Calculated properties

GaI5Rb4 (I4) / DFT (r2SCAN) / energy of formation -1.55 eV per atom
AlLaPd2 (Pmmn) / DFT (PBEsol) (remark: without LO-TO splitting) / top optical phonon 312 cm⁻¹
Be2Zn (Fd-3m) / DFT (PBEsol) / resistivity at 300 K 11.2 μΩ cm
BaMgSe4Ti (P4/nbm) / PET-OMAD-S+D3(BJ) (machine-learned potential) / energy of formation -1.30 eV per atom
Cu2TaTi (Fm-3m) / DFT (PBEsol) / computed band gap 0.00 eV
TiW (P4/nmm) / hybrid DFT (HSE06) / volume 16.3 Å³ per atom
ordered Mg0.75Hg0.25O (P4/nmm) / SevenNet-0 (machine-learned potential) / shear modulus (Hill average) 46.41 GPa / Young's modulus (Hill average) 125.2 GPa / elastic constant C11 226.8 GPa / elastic constant C12 73.53 GPa / elastic constant C13 114.5 GPa / elastic constant C33 184.0 GPa
AlCu3Ga2S6 (C2/m) / hybrid DFT (HSE06) / mean distance from Ga to its 6 nearest neighbours 2.453 Å / mean distance from Al to its 6 nearest neighbours 2.416 Å
B1 NY / hybrid DFT (HSE06) / computed band gap 1.08 eV [lab value: band gap 1.5 eV]
InN4Sc2Y (Cmmm) / TPSS / mean electron mass 0.30 electron masses
ordered Mg0.75Zn0.25O (Pm-3m), -4.5% uniaxial deformation along [111] / QSGW / computed band gap 6.38 eV
At2Cs2Na2O (I4/mmm) / DFT (r2SCAN) / energy of formation -1.46 eV per atom
BeMgS4Zn2 (P3m1) / LC-ωPBE / computed smallest direct gap 9.020 eV
CN3Nb2V2 (P3m1) / DFT (r2SCAN) / resistivity at 300 K 67.1 μΩ cm
HfZr3CN3 (Pm-3m) / DFT (r2SCAN) (remark: without LO-TO splitting) / top optical phonon 550 cm⁻¹
Mg2Pd3Sc (P4/mmm), +3% axial strain along [110] at fixed cross-section / DFT (PBEsol) / lowest optical phonon at the zone centre (negative if imaginary) 81.45 cm⁻¹
Ti8Mo2CuNi (I4/mmm) / EAM (force field) / shear modulus (Hill average) 48.61 GPa / Young's modulus (Hill average) 129.7 GPa / elastic constant C11 226.7 GPa / elastic constant C12 57.65 GPa / elastic constant C13 117.6 GPa / elastic constant C33 140.9 GPa
ordered MgZr0.5Ti0.5 (P4mm) / DFT (PBEsol) / lowest optical phonon at the zone centre (negative if imaginary) 119.8 cm⁻¹ / resistivity from phonons at 300 K (in the basal plane) 23.05 μΩ cm / resistivity from phonons at 300 K (along c) 42.44 μΩ cm / electron-phonon coupling constant λ 0.361 / electrons' mean free path at 300 K 8.460 nm
wurtzite CdS, -1% uniaxial deformation along [0001] / DFT (PBEsol) / volume 24.6 Å³ per atom [lab value: unstrained CdS (P63mc): volume 25.12 Å³/atom (diffraction)]
S3Zr (P21/m), +0.75% uniaxial deformation along [100] / GFN1-xTB (tight binding) (remark: doubtful: it relaxed to a cell whose proportions differ from the given one's by over 8%) / volume 19.0 Å³ per atom
Ge5Sn (Cm) / DFT (r2SCAN) / density of states within about 0.4 eV of the Fermi level 0.053 states/eV per atom
ClF4NO (I4cm) / DSH / computed smallest direct gap 6.554 eV
CuTi2W (P4/mmm) / DFT (r2SCAN) / density of states within about 0.2 eV of the Fermi level 0.946 states/eV per atom / mean Fermi velocity 3.417 10⁵ m/s / Drude plasma energy (mean over directions) 4.724 eV / Drude plasma energy (in the basal plane) 4.904 eV / Drude plasma energy (along c) 4.340 eV / resistivity times mean free path, ρλ (mean over directions) 8.508 10⁻¹⁶ Ω m²
L21 Fe2GaTa / DFT (r2SCAN) / volume 12.6 Å³ per atom